Computed values

- TiSrO₃ (Imma), -1.6% biaxial strain in the (001) plane: r2SCAN+rVV10 electron effective mass 0.66 electron masses; vs experimental value: TiSrO3 (Pm-3m): electron mass 1.8 mₑ (roughly, a density-of-states mass, at light doping, below 9 K, from the electronic specific heat, on Nb-doped single crystals)